We ran DFT (r2SCAN) on Ga₂GeO₅ in No. 58 and found that its lattice constant a is 8.131 Å, its b-axis length is 8.297 Å, its unit-cell edge length c is 5.863 Å, its density is 4.904 g/cm3, its mean nearest-neighbour distance is 1.811 Å and its shortest Ga nearest-neighbour distance is 1.892 Å. In experiments on Ga2GeO5 (Pnnm), the density is 4.98 g/cm³. We ran hybrid DFT (HSE06) on ordered Mg₀.₅Cd₀.₅Te₀.₂₅Se₀.₇₅ in No. 1 and found that its lattice constant a is 6.161 Å, its b-axis length is 6.162 Å, its unit-cell edge length c is 7.536 Å, its density is 4.531 g/cm3 and its mean nearest-neighbour distance is 2.626 Å. We ran DFT (PBEsol) on CoCeSb₂ in No. 129 (+0.8% biaxial strain parallel to (110)) and found that its lattice constant a is 4.323 Å, its unit-cell edge length c is 9.436 Å, its density is 8.334 g/cm3, its mean nearest-neighbour distance is 2.805 Å, its shortest Co nearest-neighbour distance is 2.550 Å and its longest Co–neighbour distance in the first coordination sphere is 2.550 Å. When Ba2PtCu in R3m is calculated with DFT (r2SCAN), the lattice constant a is 4.497 Å, the unit-cell edge length c is 25.34 Å, the density is 5.986 g/cm3, the mean nearest-neighbour distance is 2.940 Å and the shortest Pt–X distance (X any atom) is 2.596 Å. We ran DFT (r2SCAN) on AgCu₃Ni₆Ca₂ in No. 44 (uniaxial strain ∥ [001]: -0.75%) and found that its lattice constant a is 4.969 Å, its b-axis length is 8.104 Å, its unit-cell edge length c is 8.524 Å, its density is 7.070 g/cm3, its mean nearest-neighbour distance is 2.498 Å and its shortest Ca nearest-neighbour distance is 2.809 Å. When SnAg₂SrS₄ in No. 23 (uniaxial strain ∥ [010]: -0.8%) is calculated with hybrid DFT (HSE06), the lattice constant a is 6.905 Å, the b-axis length is 7.159 Å, the unit-cell edge length c is 7.842 Å, the density is 4.715 g/cm3, the mean nearest-neighbour distance is 2.515 Å and the shortest Sr nearest-neighbour distance is 3.196 Å. We ran DFT (r2SCAN) on Cr5Al in C2/m and found that its lattice constant a is 9.037 Å, its b-axis length is 2.855 Å, its unit-cell edge length c is 5.780 Å, its density is 6.746 g/cm3, its mean nearest-neighbour distance is 2.428 Å and its lattice angle β of the conventional cell is 108.7 deg. We ran DFT (PBEsol) on NpB₁₂ in No. 225 and found that its lattice constant a is 7.413 Å and its density is 5.980 g/cm3. When Pt₂CoTi₃Si₃ in No. 156 (+2% biaxial strain parallel to (0001)) is calculated with DFT (r2SCAN), the lattice constant a is 4.077 Å, the unit-cell edge length c is 10.39 Å, the density is 7.515 g/cm3, the mean nearest-neighbour distance is 2.476 Å, the shortest Co nearest-neighbour distance is 2.401 Å and the longest Co–neighbour distance in the first coordination sphere is 2.655 Å. When ordered Ga₀.₈Al₀.₂As₀.₄Sb₀.₆ in No. 44 (+1% biaxial strain parallel to (100)) is calculated with hybrid DFT (HSE06), the lattice constant a is 4.195 Å, the b-axis length is 21.25 Å, the unit-cell edge length c is 6.013 Å, the density is 5.087 g/cm3, the mean nearest-neighbour distance is 2.539 Å and the shortest As nearest-neighbour distance is 2.484 Å. When RhCrCoSe₄ in No. 8 (parallel magnetic moments) is calculated with DFT (PBEsol), the lattice constant a is 12.18 Å, the b-axis length is 3.545 Å, the unit-cell edge length c is 6.061 Å, the density is 7.545 g/cm3 and the mean nearest-neighbour distance is 2.398 Å. We ran DFT (r2SCAN) on Ti₃Te₄ in No. 148 (+2% biaxial strain parallel to (0001)) and found that its lattice constant a is 10.99 Å, its unit-cell edge length c is 11.75 Å, its density is 5.304 g/cm3, its mean nearest-neighbour distance is 2.716 Å, its shortest Te nearest-neighbour distance is 2.711 Å and its longest Te–neighbour distance in the first coordination sphere is 2.882 Å. When Al₅PtCo₂Ir₂ in No. 12 is calculated with DFT (PBEsol), the lattice constant a is 13.21 Å, the b-axis length is 4.041 Å, the unit-cell edge length c is 5.138 Å, the density is 10.75 g/cm3, the mean nearest-neighbour distance is 2.512 Å and the lattice angle β of the conventional cell is 110.4 deg. We ran DFT (r2SCAN) on ReCsCl₆ in No. 166 (2 GPa) and found that its lattice constant a is 6.579 Å, its unit-cell edge length c is 17.77 Å, its density is 3.977 g/cm3, its mean nearest-neighbour distance is 2.479 Å, its shortest Cl nearest-neighbour distance is 2.308 Å and its longest Cl–neighbour distance in the first coordination sphere is 2.308 Å. When NiN₄H₆O₄ in No. 12 (6 GPa) is calculated with r2SCAN+rVV10, the lattice constant a is 6.001 Å, the b-axis length is 8.166 Å, the unit-cell edge length c is 4.454 Å, the density is 2.813 g/cm3, the mean nearest-neighbour distance is 1.168 Å and the shortest Ni nearest-neighbour distance is 1.872 Å. We ran DFT (r2SCAN) on hexagonal-diamond Ge in No. 194 (+1.5% biaxial strain parallel to (112̄0)) and found that its lattice constant a is 4.036 Å, its unit-cell edge length c is 6.704 Å, its density is 5.155 g/cm3, its mean nearest-neighbour distance is 2.466 Å, its shortest Ge nearest-neighbour distance is 2.466 Å and its longest Ge–neighbour distance in the first coordination sphere is 2.499 Å. Experiment gives Ge (P63/mmc) a = 3.986, c = 6.577 Å (nanostructure, synchrotron X-ray diffraction). Experiment gives unstrained Ge (diamond, Fd-3m) a density of 5.36 g/cm³ (293 K).